Calculated properties

GGA-PBEsol predicts that SrMg2As2 in P-3m1 (+3% uniaxial strain along [0001]) (remark: without LO-TO splitting) has a maximum zone-center phonon frequency (no LO-TO splitting) of 268 1/cm. GGA-PBEsol gives AgGaS2 in R-3m (remark: without LO-TO splitting) a maximum zone-center phonon frequency (no LO-TO splitting) of 402 1/cm. When AgGaS2 (I-42d) is measured, the highest zone-centre phonon is 368 cm⁻¹ (a transverse E mode). HISS predicts that SrZn3Si in I4mm (remark: without LO-TO splitting) has a maximum zone-center phonon frequency (no LO-TO splitting) of 299 1/cm. PET-OMat-S (machine-learned potential) predicts that Al6PAs4Sb in P3m1 (on the lattice of Ga6PAs4Sb) (remark: without LO-TO splitting) has a maximum zone-center phonon frequency (no LO-TO splitting) of 412 1/cm.